Computed values

* alpha-Ce3Al: r2SCAN+D4 average volume per atom 26.0 Å³ per atom; vs lab value: volume = 29.27 Å³/atom (diffraction)
* α-zinc silicate: MS2 theoretical Eg^dir 3.09 eV; vs lab value: band gap = 5.4 eV (willemite)
* Co3O4 [Fd-3m]: HSEsol average volume per atom 9.1 Å³ per atom; vs lab value: volume = 9.43 Å³/atom (301 K, diffraction)
* hcp thulium: LAK average volume per atom 32.0 Å³ per atom; vs lab value: volume = 30.10 Å³/atom (diffraction)
* zinc phosphorus trisulfide [C2/m, no. 12]: vdW-DF2 a 6.199 Å, b-axis length 10.691 Å, unit-cell edge length c 7.040 Å, lattice parameter β 107.39 degrees; vs lab value: a = 5.97 Å (on the paper's own axes)
* lutetium manganite [P63cm, no. 185]: vdW-DF2 average volume per atom 12.8 Å³ per atom; vs lab value: volume = 12.04 Å³/atom (diffraction)
* Bi12SiO20 [I23]: revPBE+D3 a 10.103 Å; vs lab value: a = 10.104 Å (cubic, 296 K)
* rock-salt TaC [Fm-3m]: optB86b-vdW a 4.462 Å; vs lab value: a = 4.458 Å (face-centred cubic)
* NH6AsO4 [I-42d]: r²SCAN (remark: of the electrons alone, at long wavelengths) refr. index 1.57, birefringence 0.0878; vs lab value: refractive index = 1.5217 (tetragonal, at 589 nm, along c)
* lithium yttrium fluoride [I41/a, no. 88], single point on the r2SCAN geometry: DD-r2SCANH with spin-orbit coupling theoretical Eg^dir 13.65 eV; vs lab value: band gap = 10.3 eV (scheelite, single crystal)
* Cs2ZnGe3Te8 [P212121, no. 19]: BLYP (remark: it relaxed far from the starting structure) average volume per atom 49.4 Å³ per atom; vs lab value: volume = 35.86 Å³/atom (293 K, diffraction)
* AgBiP2S6 [P-1, no. 2]: revTPSS (remark: it relaxed far from the starting structure) a 6.418 Å, b-axis length 7.366 Å, unit-cell edge length c 9.798 Å, unit-cell parameter α 94.88 degrees, lattice parameter β 89.65 degrees, γ 97.10 degrees; vs lab value: a = 6.383, b = 7.144, c = 9.537 Å (single crystal, 298 K, single-crystal X-ray diffraction, on the paper's own axes)
* calcium magnesium orthosilicate olivine: BEEF-vdW theoretical Eg^dir 4.82 eV
* tetragonal zinc phosphide: MS2 theoretical VBM–CBM gap 0.53 eV; vs lab value: band gap = 1.5 eV
* chromium(III) bromide [R-3, no. 148]: r2SCAN+U+rVV10 ΔEf -1.00 eV per atom; vs lab value: formation enthalpy = -432.6 kJ/mol (298.15 K)
* orthorhombic germanium monoselenide: GGA-PBE (remark: of the electrons alone, at long wavelengths) refr. index 3.79, birefringence 0.306; vs lab value: refractive index = 4.25 (at 589 nm)
* wurtzite gallium(III) nitride [P63mc, no. 186]: r2SCANh high-frequency dielectric constant ε∞ 5.17; vs lab value: electronic permittivity = 5.5
* triclinic copper(II) tungstate [P-1, no. 2]: rVV10 incompressibility 109 GPa; vs lab value: bulk modulus = 139 GPa (triclinic cuproscheelite, high-pressure powder x-ray diffraction)
* zinc-blende boron antimonide: HSE06+D3 theoretical Eg^dir 3.75 eV
* kagome-staircase nickel orthovanadate: B3LYP elastic stiffness coefficient c33 226 GPa, elastic stiffness coefficient c44 66.0 GPa, elastic stiffness coefficient c66 62.0 GPa
* zinc-blende indium(III) antimonide: HSE06+D3 (remark: without LO-TO splitting) highest phonon wavenumber at q = 0 (without LO–TO splitting) 188 1/cm; vs lab value: highest zone-centre phonon = 179.5 cm⁻¹ (300 K, THz-TDS and far-FTIR reflectivity)
* B2 HfRh: B3LYP μ_spin(Rh) 0.29 μB
* sodium peroxide [P-62m, no. 189]: PBE0 a 6.182 Å, unit-cell edge length c 4.451 Å; vs lab value: a = 6.22, c = 4.47 Å
* Ba2V2Te2O11 [P21/m, no. 11]: HSEsol ΔEf -2.26 eV per atom